First-principles data

anti-CdI2-type ditantalum carbide was studied in PET-MAD-S 1.6 (machine-learned potential), where its bulk modulus equals 247 GPa. Within MACE-MPA-0 (machine-learned potential), Ba₂Li₃NiSi₂ [P3m1] is found to have a bulk modulus of 39 GPa. AuRhS2 [P2/c] was studied in optB88-vdW, where its bulk modulus equals 107 GPa. Within MACE-MPA-0 (machine-learned potential), Au₄Pd₃ [Immm] is found to have a bulk modulus of 142 GPa. In experiments on CdTe (F-43m), the bulk modulus is 42.9 GPa. Within PET-OMat-S+D3(BJ) (machine-learned potential), wurtzite cadmium(II) telluride is found to have a bulk modulus of 41 GPa. Ru7Ga3 [C2/m] was studied in PBEsol, where its bulk modulus equals 258 GPa. Within MACE-MPA-0 (machine-learned potential), Sr2IrAl2 [C2/m] is found to have a bulk modulus of 40 GPa. Within PET-OMat-S (machine-learned potential), Co₂Mn [Fd3̄m] (keeping the TiCo₂ lattice) is found to have a bulk modulus of 161 GPa. Within HSE06, CdO₄Sc₂ [P4̄2m] is found to have a bulk modulus of 82 GPa. Br₂GeLa₂ [R3̄m] was studied in optB88-vdW, where its bulk modulus equals 26 GPa. Experiment gives FePd3 (atomically ordered cubic (Cu3Au type), Pm-3m) a bulk modulus of 188 GPa (single crystal, high-pressure single-crystal neutron diffraction). FePd₃ [P6₃/mmc] was studied in PET-OMat-S (machine-learned potential), where its bulk modulus equals 147 GPa. Within PET-OMat-S (machine-learned potential), BaNi₃O₄ [Cmmm] (remark: not the ground state) is found to have a bulk modulus of 70 GPa. Ag₄AuSc₅ [P4/mmm] was studied in HSE06, where its bulk modulus equals 88 GPa. Within PET-OMat-S (machine-learned potential), SrPdIn [P-62m] is found to have a bulk modulus of 52 GPa. Within PBEsol, B₂Ti₂W [P4/mbm] is found to have a bulk modulus of 245 GPa. MgZnPt3Si [R3m] was studied in PET-OMAD-S (machine-learned potential), where its bulk modulus equals 168 GPa. AlGaN₃Sc [P3m1] was studied in PBEsol, where its bulk modulus equals 231 GPa. Hf₂S₈TaW [P3m1] was studied in rVV10, where its bulk modulus equals 44 GPa. Cd₂HgSe₃ [Imm2] was studied in PBEsol, where its bulk modulus equals 52 GPa. Within r2SCAN, BiIn₄P₂Sb [Pmm2] is found to have a bulk modulus of 51 GPa. Within SevenNet-l3i5 (machine-learned potential), Al₄InPSb₄ [I4̄] is found to have a bulk modulus of 49 GPa. Within MACE-MPA-0 (machine-learned potential), Ir₂MnZn [Fm3̄m] (remark: not the ground state) is found to have a bulk modulus of 222 GPa. B2 iron rhodium [Pm3̄m] was studied in vdW-DF-cx, where its bulk modulus equals 205 GPa. Co₅CrTi₆ [Cmmm] was studied in PBEsol, where its bulk modulus equals 183 GPa. Within PET-OMat-S (machine-learned potential), Pb₇SSe₄Te₂ [R3̄m] is found to have a bulk modulus of 44 GPa. Within MACE-MPA-0 (machine-learned potential), Al₂CLa₂Mo₂ [C2/m] is found to have a bulk modulus of 90 GPa. Sc2MnAuC [P4/mmm] was studied in r2SCAN (remark: not the ground state; doubtful), where its bulk modulus equals 120 GPa. Ru₆Si₅Zr [Cmmm] was studied in PBEsol, where its bulk modulus equals 260 GPa. Within PBEsol, Ir4SiGe [Pmn21] (on the lattice of Co4SiGe) is found to have a bulk modulus of 876 GPa. Within PET-OMat-S (machine-learned potential), HfIr [P4/mmm] is found to have a bulk modulus of 203 GPa. Within SevenNet-l3i5 (machine-learned potential), NbCo6Ag5 [Cmmm] is found to have a bulk modulus of 129 GPa. Au₃Co [Pm3̄m] was studied in HSE06 (remark: not the ground state), where its bulk modulus equals 144 GPa.